DFT results

reaction Pt(CH3)2(Cp)* → Pt(CH3)(Cp)* + CH3* on Si-terminated PtSi(011) (axes b < a < c) / harmonic transition-state theory on RPBE//rev-vdW-DF2 (remark: the surface itself rearranges; the barrier may be far too high, as the path may not begin at the reactant's lowest pose) / lg(k_rev/s⁻¹) at 300 °C, site-normalised, unit coverages -1.7
the reaction Sc(N(CH3)2)3(g) + 3 [Al(CH3)2Cl]2(g) + 3 H2(g) → Al3Sc(s) + 3 Al(CH3)Cl2(g) + 3 HCN(g) + 12 CH4(g) / r2SCAN+rVV10//rev-vdW-DF2 (remark: this method missed its lab check, putting depositions too far uphill) / E_elec(products) − E_elec(reactants) 1.59 eV / ΔrG at 200 °C, pi = 1 bar for every gas -5.50 eV / ΔrG at 300 °C, pi = 1 bar for every gas -6.93 eV / ΔrG at 400 °C, pi = 1 bar for every gas -8.32 eV
C₂H₂ adsorbed on Si-terminated MnP-type RhSi(011) (axes b < a < c) / detailed balance with unit sticking on r2SCAN+rVV10//rev-vdW-DF2 (remark: the same calculation in rev-vdW-DF2 missed its lab check on binding energies) / common logarithm of the desorption rate coefficient k_des in s⁻¹ at 200 °C -7.5 / common logarithm of the desorption rate coefficient k_des in s⁻¹ at 300 °C -3.2 / common logarithm of the desorption rate coefficient k_des in s⁻¹ at 400 °C -0.2
amorphous InGaZnO4 of low density (4.75 g/cm³), Ga atom (bonded to 4 O; 3.57 Å from the defect) at interstitial H (charge -1; as H on metal; nearest metals Ga at 1.6 Å, In at 2.6 Å, Zn at 2.7 Å, In at 3.4 Å and Ga at 3.6 Å) / r²SCAN (remark: not checked against measurements; a learned potential made the glass; usually not the lowest form at this charge; without the cell's charged background, about 0.2 eV higher per unit of positive charge; with the core hole its sign may differ) / initial-state Ga 1s core-level shift (CLS) from the mean Ga binding energy in the defect-free film -0.04 eV / initial-state Ga 1s core-level shift (CLS) from the same atom's binding energy in the pristine structure 0.14 eV
anti-ThCr2Si2-type La₂BiO₂ / r²SCAN / length of lattice vector a 4.078 Å / c 14.230 Å [experiment: a = 4.084 Å (powder)]
alpha-quartz SiO2 [P3221], As on O's site, net spin 0 μB at charge +1 and 1 μB at charge 0 / HSE (remark: the spin is unsure; a lower state was found; from an extrapolated curve; such barriers missed their lab check, and real ones can be far lower) / classical electron-capture energy barrier from the crossing of the configuration-coordinate curves, initial charge +1 2.43 eV
β-Si₃N₄, gallium at the silicon position (GaSi), charge 0, spin 1/2, about Cs symmetry, nucleus: Ga with 4 N at 1.85 to 1.95 Å, part of the defect, 1.95 Å from the atom with the most spin / PBEsol on HSE06 geometries / ⁶⁹Ga quadrupole coupling constant 18.9 MHz / atomic spin population (Voronoi partitioning) -0.002 electrons
amorphous indium gallium oxide with an atomic In:Ga ratio of 1:2, Ga atom (bonded to 5 O; to 6 O without the defect; 2.24 Å from the defect) at an O vacancy holding one H (charge +1; as H on metal; the missing O was bonded to 4 Ga; nearest metals Ga at 1.8 Å, Ga at 2.0 Å, Ga at 2.2 Å, Ga at 2.2 Å and Ga at 3.3 Å) / HSE06 on r2SCAN geometries (remark: such values missed their lab check; a learned potential made the glass) / ⁷¹Ga quadrupolar coupling constant C_Q 21.1 MHz
CH3CHCH2 adsorbed on Si-terminated C49-TiSi2(021) (axes a < c < b) / r2SCAN+rVV10//rev-vdW-DF2 (remark: the same calculation in rev-vdW-DF2 missed its lab check on binding energies) / adsorption free energy in the harmonic approximation at 200 °C and 10 Pa 0.01 eV / adsorption free energy in the harmonic approximation at 300 °C and 10 Pa 0.28 eV / adsorption free energy in the harmonic approximation at 400 °C and 10 Pa 0.55 eV
aqueous conversion of [Cu(C6H4O2)(H2O)2] (distorted tetrahedral, doublet, ligand bound by 2 phenolic O) to [Cu(C6H5O2)(OH)(H2O)] (square planar, doublet, ligand bound by 1 phenolic O and 1 phenolic OH, protonated at coordinated phenolic O), balanced by liquid water; ligand, in any protonation state: catecholate / PBE0-D3(BJ)/SMD//B3LYP-D4 with no outer waters (remark: not checked against measurements; a ligand is largely a radical, so the oxidation state is only formal) / standard Gibbs free energy change at 25 °C 8.3 kJ/mol
La-doped wurtzite GaN with La on 8.33% of cation sites, (0001) film at +3% biaxial strain, one quasi-random Ga44La4N48 cell / r²SCAN (remark: not checked against measurements) / unit-cell dimension a 3.354 Å / lattice parameter c 5.168 Å
amorphous Al₂O₃ surface bearing 7.2 OH groups per nm², reaction [C4H9O3P]H* + MoO2Cl2 → [C4H9O3P]MoO2Cl* + HCl at a full inhibitor layer of butylphosphonic acid (bound by BuPO3H2 + OH* → PC4H10O3* + H2O; 5.4 per nm²), less one molecule per cell,, 1.11 nm² cell, gas at 10 Pa / transition-state theory on optB88-vdW//r2SCAN+rVV10 (remark: not checked against measurements; no saddle was found; one patch of a glass that a learned potential made; the products lie above the transition state; the reference layer relaxed to a lower form; the slab has a lower form; with estimated vibrations) / log10 of the net rate per site in s⁻¹ at 250 °C, ignoring competing reactions 3.4 / log10 of the net rate per site in s⁻¹ at 400 °C, ignoring competing reactions 2.4 / log10 of the net rate per site in s⁻¹ at 550 °C, ignoring competing reactions 1.9
B-doped 3C-SiC (F-43m) with 6.25% of the C sites substituted (3.0×10²¹ cm⁻³), periodic array of neutral dopants, at the undoped r2SCAN lattice, site symmetry -43m / r²SCAN (remark: not checked against measurements) / mean nearest-neighbour distance of boron 1.933 Å / off-site displacement of the boron atom 0.00 Å / average bond length of the replaced host atom before doping 1.887 Å
Si0.5Ge0.5(100)-(2×1), with one H on each dimer atom, reaction Si-H* + SiH3Me → Si-SiH2Me* + H2 (SiH3Me = methylsilane), 1.22 nm² cell / ωB97M-V//r2SCAN+rVV10 with a CCSD(T) cluster correction (remark: not checked against measurements; one random arrangement of the alloy; other bonds change too) / energy change of reaction from isolated reactants to adsorbed products -0.25 eV / E(separated products) − E(separated reactants) -0.20 eV / ΔE_des (gaseous product) 0.06 eV
CH₂OH* → CHOH* + H* on Rh(211) / optB88-vdW//rev-vdW-DF2 (remark: the same calculation in rev-vdW-DF2 missed its lab check) / activation barrier relative to the adsorbed reactant 0.32 eV
dissociative electron attachment to gas-phase SiO₂ yielding SiO⁻ + O / ωB97M-V//ωB97X-D3(BJ) (remark: not checked against measurements) / thermochemical threshold Eth(0 K) 4.24 eV